compound & space group & case & theory & result & experiment \\
\hline
Mn3CoSi & P213 & - & PBEsol+DMFT & computed energy gap 0.00 eV & - \\
AlB3P3As & Pm & Se substituting for As, 1 in 8 & r2SCAN+D3(BJ)-ATM & substitution energy E$_{sub}$ 1.22 eV & - \\
CsRbPtC2 & P3m1 & neutral Cs vacancy, 30-atom cell & PBEsol & M$_{tot}$ per cell 1 μB; maximum local spin moment 0.086 μB & - \\
Sn$_{5}$PbTe$_{6}$ & No. 12 & (010) slab, thickness t = 13.4 Å & HSEsol & IP 4.81 eV & - \\
L12 CrPt3 & Pm-3m & Ta substituting for Cr, 1 in 8 & PBEsol & DOS within ~0.4 eV of E$_{F}$ 1.000 states/eV per atom; near-E$_{F}$ spin polarization 60.24 %; maximum local spin moment 2.893 μB & - \\
Co2NiB & I-4 & (100) surface, 8.4 Å film & HSE06 & net spin moment 1.01 μB per atom & - \\
Al$_{4}$CuPdY$_{2}$ & No. 38 & Zn replacing Al (12-fold site), 1 of 16 replaced & r2SCAN & substitution energy E$_{sub}$ 0.37 eV & - \\
Cs2Hg3Sn2S8 & P-1 & Al substituting for Hg (3-fold site), 1 in 6 & PBEsol & lattice parameter a 6.777 Å; b lattice parameter 7.880 Å; c-axis length 9.194 Å; average distance from the impurity site to the 3 nearest atoms 2.263 Å; relative variation of the volume per atom -0.759 % & - \\
Pt$_{3}$ZrS$_{3}$Se$_{5}$ & No. 6 & Cl replacing S (next to 2 Pt and 1 Zr), 1 of 6 replaced & rVV10 & substitution energy E$_{sub}$ -0.16 eV & - \\
InBiTeS$_{2}$ & No. 6 & - & rVV10 & electron effective mass m* 0.24 m₀ & - \\
Nb$_{2}$NaKS$_{6}$ & No. 8 & - & PBEsol & V/N 22.0 Å^3/atom & - \\
TaWMo3N5 & P3m1 & Mn substituting for W, 1 in 4 & PBEsol & lattice parameter a 2.864 Å; c-axis length 14.13 Å; average distance from the impurity site to the 6 nearest atoms 2.185 Å; relative variation of the volume per atom -0.616 % & - \\
Bi$_{2}$AuZr$_{6}$ & No. 157 & Sc replacing Zr (11-fold site), 1 of 18 replaced & PBEsol & substitution energy E$_{sub}$ -0.16 eV & - \\
Ga3AlN4 & Cm & - & PBE0@PBE & computed minimum vertical band gap 4.367 eV & Ga3AlN4 (alloy, P63mc): band gap = 3.95 eV (film, 106 nm, 300 K, spectroscopic ellipsometry) \\
AlHf$_{4}$C$_{2}$Te & No. 187 & (11-20) slab, thickness t = 8.4 Å & r2SCAN & γ$_{surf}$ 1.85 J/m^2 & - \\
Ti$_{8}$Si$_{4}$CdSb$_{11}$ & No. 44 & - & TM & DOS within ~0.4 eV of E$_{F}$ 0.470 states/eV per atom & - \\